[vdW-DF3-opt2] trigonal SnPt4S3Se7 [P3m1]: ΔEf = -0.4 eV per atom
[HSE06] tetragonal La2FeAlO6 [I4/m], +3% biaxial strain in the (001) plane, other dimensions held (remark: not the ground state; doubtful: two programs disagree under PBEsol): theoretical band-gap energy = 3.5 eV
[optB88-vdW] monoclinic Sr2Mg3AsP7 [Cm] (remark: doubtful: it includes the strain energy of another functional's geometry): E_mix (ref. Sr5AsP7 and Mg5AsP7, both Cm) = 14.11 meV per atom
[MACE-MPA-0 (machine-learned potential)] trigonal ordered Hf0.5Ti1.5Si [P-3m1]: ΔEf = -0.6 eV per atom
[PET-OMAD-S (machine-learned potential)] In5AlP6 [P3m1] (remark: without LO-TO splitting): highest optical phonon frequency at Γ = 419 cm-1
[PBEsol] trigonal Li3Lu2ScTe6 [P-31m] (remark: doubtful): orientationally averaged electronic relative permittivity εr,∞ = 10.72, long-wavelength index of refraction (isotropic average) = 3.274
[r²SCAN] tetragonal Ir2MnGa [P4/mmm], on the lattice of Ir2ZnGa: nearest-neighbor distance averaged over all atoms = 2.597 Å, average distance from the Mn site to its 8 nearest neighbors = 2.626 Å
[PBEsol on HSE06 bands + SOC] wurtzite cadmium selenide [P63mc], -1% biaxial strain in the (11-20) plane: orientation-averaged electron mobility at 300 K = 733.6 cm²/Vs, mean μe in the strained plane at 300 K = 730.2 cm²/Vs, out-of-plane component of the electron mobility μn under in-plane strain (300 K) = 740.5 cm²/Vs, μh (300 K, directional average) = 43.49 cm²/Vs, μp (∥ strained plane, avg., 300 K) = 48.29 cm²/Vs, 300 K hole mobility in the direction normal to the strained plane = 33.88 cm²/Vs; vs lab value: unstrained CdSe (P63mc): electron mobility 650 cm²/(V s) (295 K), hole mobility 50 cm²/(V s) (300 K)
[PBEsol] rhombohedral Cd2In2O5 [R3m]: ΔEf = -1.3 eV per atom
[r²SCAN] cubic ordered Ba0.25Sr0.75Te [Pm-3m]: average volume per atom = 39 Å³/atom
[AM05] cubic magnesium peroxide [Pa-3]: theoretical band-gap energy = 3.8 eV; vs lab value: MgO2 (Pa-3): optical gap 4.41 eV (nanostructure, UV-Vis absorption)
[PBEsol] Sr2Pt3Sn [R-3m] (remark: without LO-TO splitting): highest optical phonon frequency at Γ = 202 cm-1
[LDA] monoclinic Al3Ga2NPAs3 [Cm]: theoretical band-gap energy = 0.4 eV
[r²SCAN] CuCdScS3 [Cm]: softest optical mode frequency at q = 0 (negative if unstable) = 58.44 cm-1
[SCAN] In3Sb2 [P-3m1]: ΔEf = 0.0 eV per atom
[HSEsol+SOC] hexagonal TaRu3 [P63/mmc]: average volume per atom = 14 Å³/atom